Co2Ta9S6 [P-62m, no. 189]
functional: r2SCAN+rVV10
crystallographic density Dx: 10.74 g/cm³
ΔE vs. competing phases: -22 meV atom⁻¹
cohesive energy per atom: 6.92 eV per atom
Fermi-level density of states: 0.40 per eV per atom

NaSrYWO6 [P21, no. 4]
functional: r2SCAN
ΔHf: -3.0 eV per atom

MgHg2Te3 [Cc, no. 9]
functional: r2SCANh
ΔHf: -0.5 eV per atom

ScTi2N [Cmmm, no. 65], C_i
functional: r2SCAN
binding energy of a single interstitial C atom: 0.81 eV
partial atomic volume of a single added C atom: 6.1 Å³
net cell magnetic moment change ΔM for one added C atom: 0.00 μB

Sr2Al3Ge [R-3m, no. 166]
functional: r2SCAN
net spin moment: 0.0 μB per atom

Mn5Si3-type Y5Si3, dilute-limit Ni incorporation
functional: r2SCAN
heat of solution of nickel on the silicon sublattice: -0.14 eV
Si-site substitutional solution enthalpy of Ni at solute saturation: 0.64 eV
relaxation volume of Ni on the Si site: -3.4 Å³
binding energy E_bind of the Ni–vacancy pair (Ni on the Si sublattice): 0.09 eV

Ba5CdTa36O96 [C2, no. 5]
functional: r2SCAN
crystallographic density Dx: 8.17 g/cm³
ΔE vs. competing phases: 10 meV atom⁻¹
cohesive energy per atom: 7.25 eV per atom

CaHf2P3 [P-3m1, no. 164]
functional: r2SCAN
Wulff shape elongation: 1.04
ECS flatness: 1
dominant facet family's share of the equilibrium crystal shape (ECS) area: 100 %
Wulff-averaged surface energy: 0.79 J m⁻²
energy of formation of a 5 nm nanocrystal: -1.305 eV per atom
ECS sphericity: 0.81

columbite MgNb2O6
functional: HSEsol
calculated smallest valence-to-conduction band separation at the same k-point: 5.30 eV
crystallographic density Dx: 5.11 g/cm³
ΔE vs. competing phases: -53 meV atom⁻¹
observed: optical gap = 4.2 eV (single crystal, 15 K, optical absorption edge), density = 4.99 g/cm³ (magnocolumbite)

NiGeO2 [P21/c, no. 14]
functional: r2SCAN+U
V/N: 14 Å³ per atom

Ti6N [P-31m, no. 162]
functional: r2SCAN
Wulff shape elongation: 1.21
ECS flatness: 1
dominant facet family's share of the equilibrium crystal shape (ECS) area: 38 %
Wulff-averaged surface energy: 2.16 J m⁻²
energy of formation of a 5 nm nanocrystal: -0.341 eV per atom
ECS sphericity: 0.95

TaRhGe [Pnma], (210) surface
functional: r2SCAN
r2SCAN-calculated fluorine adsorption energy ΔE_F: -1.899 eV

La3Ni4P4O2 [I4/mmm]
functional: PBEsol
crystallographic density Dx: 6.58 g/cm³
ΔE vs. competing phases: 10 meV atom⁻¹
Fermi-level density of states: 0.40 per eV per atom

Fe2Pd5 [C2/c, no. 15]
functional: r2SCAN
V/N: 14 Å³ per atom

ZrCuZn5 [Pnma, no. 62], (011) face
functional: RPBE
remark: on (011), C next to Zn, O to Zr
DFT-RPBE CO2 dissociation barrier relative to the adsorbed molecule: 0.17 eV
RPBE transition-state energy for CO2 dissociation: -0.46 eV

YCuTe2 [P3m1, no. 156]
functional: r2SCAN
ΔE vs. competing phases: 30 meV atom⁻¹

SmMn2O5 [Pbam, no. 55], (100) face
functional: r2SCAN+U
E_ads(H2O) on a metal or metalloid ion: -1.24 eV
E_ads(CO) on a metal or metalloid ion: -0.44 eV
CO adsorption energy minus H2O adsorption energy on a metal/metalloid cation: 0.80 eV

Heusler Pd2TiSn [Fm-3m], (111) surface
functional: r2SCAN
surface energy γ: 1.4 J m⁻²

Sr16Y7AlTa8O48 [I4/m]
functional: r2SCAN
ΔHf: -3.4 eV per atom

orthorhombic perovskite SrZrO3 [Pnma, no. 62]
functional: r2SCAN
V/N: 14 Å³ per atom
observed: volume = 13.79 Å³/atom (diffraction)

YGaN2 [Pmc21, no. 26]
functional: HSE06
smallest vertical energy difference, up to 5 eV, between the electron band and the next band near the conduction band edge in HSE06: 2.09 eV

Ti2VO4 [Fdd2]
functional: r2SCAN+U+rVV10
modulus of elasticity in shear: 87 GPa
Young modulus: 225 GPa

Cu2MgSiSeS3 [Cm, no. 8], (111) face
functional: r2SCAN
surface energy γ: 0.6 J m⁻²

TiV3 [P4/nmm, no. 129], (110) face
functional: the study of adsorption in HSE06+D4 (starting from r2SCAN's structures)
HSE06-D4 Ead of H: -1.08 eV